Computed values

monoclinic ordered Na0.5Li0.5VSe1.5S0.5 [C2/m, No. 12] by r2SCAN+D3(BJ) -> directional harmonic mean hole mass ⟨1/m_h*⟩⁻¹ 1.172 m_0
HfV2SnS8 [P2/m], no spin by SCAN+rVV10 -> electronic density of states near the Fermi level (within about 0.4 eV) 0.613 states/eV per atom
AgRu2Al3In [Amm2] by r²SCAN -> crystal density 7.758 g cm⁻³, mean nearest-neighbour distance 2.625 Å, lattice parameter a 4.635 Å, length of lattice vector b 4.631 Å, lattice parameter c 20.18 Å, mean Ru-site bond distance (CN = 12) 2.831 Å
tetragonal Sc4ZrCd5 [P4/mmm, No. 123], on the lattice of Sc4ZrZn5 by r²SCAN -> mean nearest-neighbour distance 2.871 Å, mean Cd-site bond distance (CN = 8) 2.882 Å
tetragonal Cu6InGe [P4/mmm, No. 123] by r2SCAN+rVV10 -> formation energy per atom 0.02 eV per atom
tetragonal ordered Mg0.25Cd0.5Zn0.25Te [P-42m, No. 111] by GAM -> B_0 31 GPa
cubic NiO (nickel oxide) [Fm-3m, No. 225], +1.6% biaxial strain in the (001) plane by revTPSS (remark: not the ground state) -> mean atomic volume 9.4 A^3/atom [experiment: unstrained NiO (Fm-3m): volume = 9.11 Å³/atom (diffraction)]
tetragonal Ag2CuIn2 [I4/mmm, No. 139] by SevenNet-0 (machine-learned potential) (remark: doubtful: the cell is unstable against strain in DFT) -> C11 63.09 GPa, C12 68.93 GPa, C13 58.21 GPa, C33 67.35 GPa, C44 -10.41 GPa
tetragonal ZnSnO3 (zinc metastannate) [I4/mcm, No. 140] by SevenNet-0 (machine-learned potential) -> formation energy per atom -1.24 eV per atom
alpha-iron, spins up-up-down by AM05 -> magnetization M 0.73 μB/atom [experiment: Fe (Im-3m): saturation moment per atom = 2.22 μB (from saturation magnetisation)]
orthorhombic AgNCO [Cmcm, No. 63] by N12-SX -> computed energy gap 2.99 eV [experiment: optical gap = 4.0 eV (optical)]
rhombohedral AsNi2GaO6 [R3, No. 146] by r²SCAN -> mean atomic volume 9.5 A^3/atom
rhombohedral SbAuF6 [R-3, No. 148] by LDA (remark: doubtful: it relaxed to a cell whose proportions differ from the given one's by over 8%) -> mean atomic volume 13.3 A^3/atom
Ag2GeS3 [Cmc21], +2.4% biaxial strain in the (100) plane by SCAN0 -> computed energy gap 2.31 eV [experiment: unstrained Ag2GeS3 (Cmc21): band gap = 2.04 eV (powder, UV-vis diffuse reflectance)]
tetragonal ZrTi2W [P4/mmm, No. 123] by LDA -> optical reflectivity at a wavelength of 589 nm 59.37 %, index of refraction at 589 nm 3.064, absorption index k at 589 nm 3.695, index of refraction at 193 nm 0.866, absorption index k at 193 nm 2.210
La2RhPdB2N2 [C2] by r2SCAN+D3(BJ)-ATM -> electronic density of states near the Fermi level (within about 0.4 eV) 0.289 states/eV per atom, energy relative to the ordered P-4m2 structure -6.519 meV/atom